{"compound": "Al3Ni2", "space_group": "Cmmm", "method": "PBEsol", "remark": "without LO-TO splitting", "maximum zone-center phonon frequency (no LO-TO splitting) [cm⁻¹]": 373}
{"compound": "Cd₂Zn₄S₂TeSe₃", "space_group": "C2", "system": "on the lattice of Mg2Zn4S2TeSe3", "method": "PBEsol", "remark": "without LO-TO splitting", "maximum zone-center phonon frequency (no LO-TO splitting) [cm⁻¹]": 299}
{"compound": "Li₃PO₄", "space_group": "I4̄2m", "method": "PBEsol", "remark": "without LO-TO splitting", "maximum zone-center phonon frequency (no LO-TO splitting) [cm⁻¹]": 988, "observed": "Li3PO4 (Pnma): highest zone-centre phonon = 1153 cm⁻¹ (powder, infrared absorption)"}
{"compound": "MgZnO2", "space_group": "Pmmn", "method": "PBEsol", "remark": "without LO-TO splitting", "maximum zone-center phonon frequency (no LO-TO splitting) [cm⁻¹]": 527}
{"compound": "Be₂HgZnS₄", "space_group": "Cm", "system": "on the lattice of Be2HgZnSe4", "method": "r2SCAN", "remark": "without LO-TO splitting", "maximum zone-center phonon frequency (no LO-TO splitting) [cm⁻¹]": 489}
{"compound": "MgTe", "space_group": "R-3m", "method": "PET-OMat-S+D3(BJ) (machine-learned potential)", "remark": "without LO-TO splitting", "maximum zone-center phonon frequency (no LO-TO splitting) [cm⁻¹]": 261}
{"compound": "L12 TiIr₃", "system": "-1% biaxial strain in the (111) plane", "method": "MACE-MPA-0 (machine-learned potential)", "remark": "without LO-TO splitting", "maximum zone-center phonon frequency (no LO-TO splitting) [cm⁻¹]": 204}
{"compound": "CsRbAg₂S₂", "space_group": "P4mm", "method": "PBEsol", "remark": "without LO-TO splitting", "maximum zone-center phonon frequency (no LO-TO splitting) [cm⁻¹]": 220}
{"compound": "AgAuTe2", "space_group": "P3m1", "method": "SevenNet-l3i5 (machine-learned potential)", "remark": "without LO-TO splitting", "maximum zone-center phonon frequency (no LO-TO splitting) [cm⁻¹]": 152}
{"compound": "LaLiSTe", "space_group": "R3̄m", "system": "+0.75% biaxial strain in the (10-10) plane", "method": "HSE12s", "remark": "without LO-TO splitting", "maximum zone-center phonon frequency (no LO-TO splitting) [cm⁻¹]": 311}
{"compound": "TiCoCuSn", "space_group": "F4̄3m", "method": "PET-OMat-S (machine-learned potential)", "remark": "without LO-TO splitting", "maximum zone-center phonon frequency (no LO-TO splitting) [cm⁻¹]": 221}
{"compound": "AuMg₄", "space_group": "I4/mmm", "method": "PET-MAD-S 1.6 (machine-learned potential)", "remark": "doubtful: it relaxed to a cell whose proportions differ from the given one's by over 8%; without LO-TO splitting", "maximum zone-center phonon frequency (no LO-TO splitting) [cm⁻¹]": 294}
{"compound": "layered perovskite Sr₂VO₄", "system": "+2.4% biaxial strain in the (100) plane", "method": "r2SCAN", "remark": "without LO-TO splitting", "maximum zone-center phonon frequency (no LO-TO splitting) [cm⁻¹]": 577, "observed": "unstrained Sr2VO4 (I4/mmm): highest zone-centre phonon = 605 cm⁻¹ (polycrystal, 280 K, Lorentz fit to infrared reflectivity)"}
{"compound": "Ru₆ZnGaSn₄", "space_group": "P6/mmm", "method": "PBEsol", "remark": "without LO-TO splitting", "maximum zone-center phonon frequency (no LO-TO splitting) [cm⁻¹]": 288}
{"compound": "RbTlSn₂Cl₆", "space_group": "R3", "system": "on the lattice of RbTlPb2Cl6", "method": "PET-OMAD-S (machine-learned potential)", "remark": "without LO-TO splitting", "maximum zone-center phonon frequency (no LO-TO splitting) [cm⁻¹]": 237}
{"compound": "Sn₃Si₇", "space_group": "I4̄m2", "method": "PBEsol", "remark": "without LO-TO splitting", "maximum zone-center phonon frequency (no LO-TO splitting) [cm⁻¹]": 461}